Simulation summary

Within r²SCAN, BaK$_4$Se$_2$SnTe$_2$ (#6) is found to have a ρ$_{calc}$ of 3.068 g/cm3, an average nearest-neighbour interatomic distance of 3.056 Å, a unit cell dimension a of 9.555 Å, a lattice parameter b of 4.782 Å, a cell length c of 10.07 Å and a conventional-cell β of 103.9 deg.

C$_6$HfSi$_4$Ti (#8) was studied in HISS, where its theoretical electronic band gap equals 1.9 eV.

Within PET-MAD-S 1.6 (machine-learned potential), InLuRu$_2$Y$_2$ (#139) is found to have an atomic volume of 21 Å³ per atom.

Within GGA-PBEsol, CuBiW2O8 (P1) (+1% biaxial strain in the (001) plane, other dimensions held) is found to have a static k value of 44.

AsISn$_2$ (#166) was studied in r²SCAN, where its average DOS within approximately ±0.2 eV of the Fermi level equals 0.092 states/eV per atom.

Within r²SCAN, Ba$_3$CaO$_9$Ru$_2$ (#164) is found to have an atomic volume of 14 Å³ per atom. Experiment gives Ba3CaO9Ru2 (P63/mmc) a volume of 14.60 Å³/atom (diffraction).

Within r²SCAN, barium nickelate (#186) (+1.5% uniaxial strain parallel to [11-20]) (remark: doubtful) is found to have a strain energy E$_s$ of 1.282 meV atom⁻¹ and a uniaxial stress (tension positive) of 2.045 GPa.

La$_2$OS$_2$ (#72) was studied in HSE, where its theoretical electronic band gap equals 1.9 eV.

Within r²SCAN, Ag$_3$BiSe$_4$ (#12) is found to have a theoretical electronic band gap of 0.0 eV.

Within GGA-PBEsol, MgZn2S3 (P3m1) is found to have a softest optical mode frequency at q = 0 (negative if unstable) of 56.58 cm⁻¹, an average lattice thermal conductivity at 300 K of 16.55 W/mK, a 300 K lattice thermal conductivity (LTC) transverse to the c axis of 18.23 W/mK, a κ$_L$,c(300 K) of 13.19 W/mK and a directionally averaged lattice thermal conductivity at 300 K without isotope scattering of 17.26 W/mK.

Within PET-OMat-S+D3(BJ) (machine-learned potential), Se$_2$TeZn$_3$ (#119) is found to have a Hill shear modulus of 24.30 GPa, a VRH-averaged elastic modulus E of 63.85 GPa, a C$_{11}$ of 98.80 GPa, a C$_{12}$ of 26.73 GPa, a C$_{13}$ of 47.12 GPa and a C$_{33}$ of 74.71 GPa.

CaAg2In (Fm-3m) was studied in r²SCAN, where its softest optical mode frequency at q = 0 (negative if unstable) equals 67.53 cm⁻¹.

CsRbSe$_4$Y$_2$ (#187) was studied in GGA-PBEsol, where its C$_{13}$ equals 22.75 GPa, its C$_{33}$ equals 72.74 GPa, its C$_{44}$ equals 23.74 GPa, its ν$_H$ equals 0.250, its v$_L$ (polycrystal) equals 3.785 km s⁻¹ and its v$_t$ (polycrystal) equals 2.185 km s⁻¹.

CdI2-type NiO$_2$ was studied in rev-vdW-DF2, where its softest optical mode frequency at q = 0 (negative if unstable) equals 488.3 cm⁻¹, its average lattice thermal conductivity at 300 K equals 195.8 W/mK, its 300 K lattice thermal conductivity (LTC) transverse to the c axis equals 292.2 W/mK, its κ$_L$,c(300 K) equals 2.859 W/mK and its directionally averaged lattice thermal conductivity at 300 K without isotope scattering equals 230.0 W/mK.

Mn$_4$S$_2$Te$_3$Zn (#160) was studied in PBEsol+DMFT, where its largest lasting magnetic moment of any d shell in the paramagnetic regime equals 4.832 Bohr magnetons and its maximum instantaneous local moment of a d shell equals 4.850 Bohr magnetons.

CsSeTeY (#160) (on the lattice of CsAcSeTe) was studied in PBE0, where its theoretical electronic band gap equals 3.3 eV.